Calculated properties

Task: estimate the HSE06 hybrid DFT result for tetragonal CdFe₂O₄ [No. 141].
Answer: calculated widest gap near the Fermi level 3.040 eV, calculated gap between filled and empty levels 3.040 eV and largest spin moment on one atom 4.185 μB
As measured, CdFe2O4 (Fd-3m) has a band gap of 2.3 eV (n-type electrode).

Q: What does r2SCAN meta-GGA give for Bᵢ⁰ in orthorhombic Zr₂Ti₃N₅ [No. 71] (50-atom cell, chemical potentials of the pure elements)?
A: The formation energy is 3.80 eV.

Q: What does DFT (PBEsol) give for a neutral Pd vacancy (14-fold site) in CaPd4Ga2Al [R-3m] (32-atom cell)?
A: The density of states within about 0.4 eV of the Fermi level is 0.369 states/eV per atom.

Q: What does N12 give for the (001) surface of SrLa2SnO6 [P21/c] (9.0 Å film)?
A: The electron affinity is 2.73 eV.

Q: What does BEEF-vdW give for Ag_Pt in tetragonal Y₂Pt₂Sn [No. 127] (1 out of 12) (remark: doubtful: it includes the strain energy of another functional's geometry)?
A: The substitution energy is 1.57 eV.

Q: What does HSE06 hybrid DFT give for the (10-11) hexagonal BaSi₂ surface [No. 191] (14.5 Å slab)?
A: The density of states within about 0.2 eV of the Fermi level is 0.314 states/eV per atom.

Q: What does SevenNet-l3i5 (machine-learned potential) give for a neutral Mn-on-Hf antisite (14-fold site) in Hf3ZrMn2 [P4/mmm] (24-atom cell, from the pure elements)?
A: The formation energy is 0.37 eV.

Task: estimate the r2SCAN+rVV10 result for the (100) surface of LuCoH3 [Cmcm] (7.1 Å film).
Answer: ionization potential 3.42 eV

Task: estimate the DFT (PBEsol) result for rhombohedral VMo₆ [No. 166].
Answer: bulk modulus 271 GPa

Task: estimate the DFT (PBEsol) result for V_O⁰ (next to 3 La and 1 Zr) in orthorhombic La₂ZrO₅ [No. 63] (32-atom cell, chemical potentials of the pure elements).
Answer: formation energy 6.51 eV

Task: estimate the DFT (PBEsol) result for V_In⁰ in rhombohedral InGa₃As₃Sb [No. 160] (32 atoms per supercell).
Answer: density of states within about 0.4 eV of the Fermi level 0.208 states/eV per atom

Task: estimate the r2SCAN meta-GGA result for Hg_In (site 3 of 5) in monoclinic In₅N₃P₂ [No. 8] (1 out of 15).
Answer: substitution energy 1.18 eV

Q: What does HISS give for the (010) orthorhombic NbPtSi surface [No. 62] (5.7 Å slab) (remark: doubtful: it includes the strain energy of another functional's geometry)?
A: The surface energy is 2.68 J/m2.

Q: What does HSE12 give for orthorhombic VCl₂I [No. 63]?
A: The magnetic moment is 0.50 μB/atom.

Task: estimate the r2SCAN+rVV10 result for the (110) tetragonal WFePt₂ surface [No. 123] (7.7 Å slab).
Answer: density of states within about 0.2 eV of the Fermi level 0.640 states/eV per atom, spin polarisation near the Fermi level -27.06 % and largest spin moment on one atom 3.393 μB

Task: estimate the r2SCAN meta-GGA result for the (001) monoclinic CoPdNi surface [No. 12] (10.1 Å slab).
Answer: work function 4.40 eV

Q: What does HSE06 hybrid DFT give for monoclinic Ta₃Nb₂Te₄ [No. 8] (remark: doubtful: the cell and its end members may not have kept one structure)?
A: The energy of mixing from Nb5Te4 and Ta5Te4 in the I4/m structure is 15.53 meV/atom.

Q: What does HSE06 hybrid DFT give for rhombohedral Th₃N₄ [No. 166]?
A: The calculated widest gap near the Fermi level is 2.394 eV and the calculated gap between filled and empty levels is 2.394 eV.
Experiment gives it a band gap of 1.7 eV.

Q: What does SevenNet-l3i5 (machine-learned potential) give for a neutral Al interstitial in Ga2Al5As7 [Imm2] (28-atom cell, from the pure elements)?
A: The formation energy is 2.22 eV.

Q: What does r2SCAN meta-GGA give for tetragonal AgGaSe₂ [No. 115]?
A: The lattice constant a is 3.955 Å, the lattice constant c is 6.347 Å, the density is 5.613 g/cm³, the mean distance to the nearest neighbour is 2.489 Å and the mean distance from Se to its 4 nearest neighbours is 2.538 Å.
Measurements on AgGaSe2 (I-42d) find a density of 5.71 g/cm³ (single crystal).

Q: What does TPSSh give for orthorhombic MgZn₂O₃ [No. 20]?
A: The calculated widest gap near the Fermi level is 2.503 eV and the calculated gap between filled and empty levels is 2.503 eV.
Experiment gives MgZn2O3 (alloy, P63mc) a band gap of 3.99 eV (film, optical transmission).

Q: What does HSE12s give for the (010) surface of NaSnF2Br [P21/m] (6.1 Å film)?
A: The electron affinity is 1.61 eV.

Q: What does r2SCAN meta-GGA give for Nᵢ⁰ in tetragonal Y₂Pt₃AlSi₄ [No. 115] (30 atoms per supercell)?
A: The largest shift of a host atom is 0.278 Å.

Q: What does r2SCAN+SOC give for triclinic Nb₄Ru₅Ir [No. 2]?
A: The volume is 15.4 Å³/atom.